Task: estimate the PBE result for DyNi2GeSi (space group P4/nmm).
Answer: volume per atom 15.4 Å3/atom

Q: What does PBE+D3(BJ) give for Hf1 Pt1 S4 (space group P2/m, no. 10) (+2% uniaxial strain parallel to [100])?
A: The volume per atom is 20.1 Å3/atom.

Task: estimate the PET-OMat-S (machine-learned potential) result for InBNP (space group P3m1) (at 8 GPa).
Answer: volume per atom 13.3 Å3/atom

Q: What does PBE give for eta2-AlCu (space group C2/m) (started as C2/m)?
A: The volume per atom is 14.1 Å3/atom.
Experimentally, it has a volume of 14.03 Å³/atom (diffraction).

Q: What does PET-OMat-S (machine-learned potential) give for ordered Sn0.75Si0.25O2 (space group C2/m, no. 12)?
A: The volume per atom is 11.3 Å3/atom.

Task: estimate the PET-OMat-S (machine-learned potential) result for Zr3Al3C5 (space group P63/mmc) (-4.5% biaxial strain in the (10-10) plane).
Answer: volume per atom 11.5 Å3/atom

Task: estimate the rigid-ion Morse (force field) result for O6 Si2 Sn1 (space group C2, no. 5).
Answer: volume per atom 14.8 Å3/atom

Task: estimate the PBE result for Cs2 Te1 (space group P63/mmc, no. 194).
Answer: volume per atom 50.7 Å3/atom

Q: What does PBEsol give for Al2 In4 P5 Sb1 (space group Pm, no. 6) (-3% uniaxial strain parallel to [001])?
A: The volume per atom is 24.5 Å3/atom.

Q: What does PET-MAD-S 1.6+D3(BJ) (machine-learned potential) give for Bi1 Ga1 Se2 Te1 (space group R3m, no. 160)?
A: The volume per atom is 26.9 Å3/atom.

Task: estimate the rev-vdW-DF2 result for Ge1 Te1 (space group Pnma, no. 62).
Answer: volume per atom 28.6 Å3/atom
When Ge1 Te1 (Fm-3m) is measured, the volume is 27.16 Å³/atom (diffraction).

Q: What does rev-vdW-DF2 give for C5 Ge1 Si4 Sn2 (space group P3m1, no. 156) (under biaxial strain of -1% in the (0001) plane)?
A: The volume per atom is 13.7 Å3/atom.

Task: estimate the PET-OMAD-S (machine-learned potential) result for α-cristobalite SiO2 (space group P41212, no. 92).
Answer: volume per atom 14.9 Å3/atom
Measurements on it find a volume of 14.36 Å³/atom (301 K, diffraction).

Task: estimate the SevenNet-l3i5 (machine-learned potential) result for pyrite-type HInO2 (Pa-3 symmetry before optimization).
Answer: volume per atom 9.8 Å3/atom
Experimentally, HInO2 (Pmn21) has a volume of 9.80 Å³/atom (diffraction).

Task: estimate the RPBE result for As1 In3 Sb2 (space group P3m1, no. 156).
Answer: volume per atom 35.8 Å3/atom

Task: estimate the PBE result for In2 Pt1 (space group Fm-3m, no. 225) (under biaxial strain of -2% in the (001) plane).
Answer: volume per atom 22.2 Å3/atom
In experiments on unstrained In2 Pt1 (Fm-3m), the volume is 21.37 Å³/atom (diffraction).

Task: estimate the PBEsol result for Heusler MnPd2Sb (space group Fm-3m).
Answer: volume per atom 16.1 Å3/atom
When it is measured, the volume is 16.48 Å³/atom (diffraction).

Task: estimate the MACE-MPA-0 (machine-learned potential) result for Pb2TeS (space group P4/mmm).
Answer: volume per atom 31.8 Å3/atom

Task: estimate the PBEsol result for Hf1 O6 Sr2 Zr1 (space group Fm-3m, no. 225) (3 GPa).
Answer: volume per atom 13.7 Å3/atom

Q: What does PBEsol give for Cd2 Eu1 P2 (space group P-3m1, no. 164) (6 GPa)?
A: The volume per atom is 20.4 Å3/atom.

Task: estimate the rev-vdW-DF2 result for Ge4 S1 Se2 Te1 (space group Pm, no. 6) (under biaxial strain of +1% in the (001) plane).
Answer: volume per atom 24.5 Å3/atom

Task: estimate the PET-OMat-S (machine-learned potential) result for TiO2 (space group Pnma).
Answer: volume per atom 17.1 Å3/atom
When TiO2 (P42/mnm) is measured, the volume is 10.41 Å³/atom (diffraction).

Q: What does r²SCAN+D3(BJ) give for ordered Zr0.5Ti0.5Se2 (space group P2/m, no. 10) (under biaxial strain of +1.5% in the (100) plane)?
A: The volume per atom is 24.2 Å3/atom.
In the lab, unstrained Zr0.5Ti0.5Se2 (P2/m) shows a volume of 23.13 Å³/atom (diffraction).

Q: What does PBE+U give for Fe1 La4 O8 Zn1 (space group P1, no. 1)?
A: The volume per atom is 14.6 Å3/atom.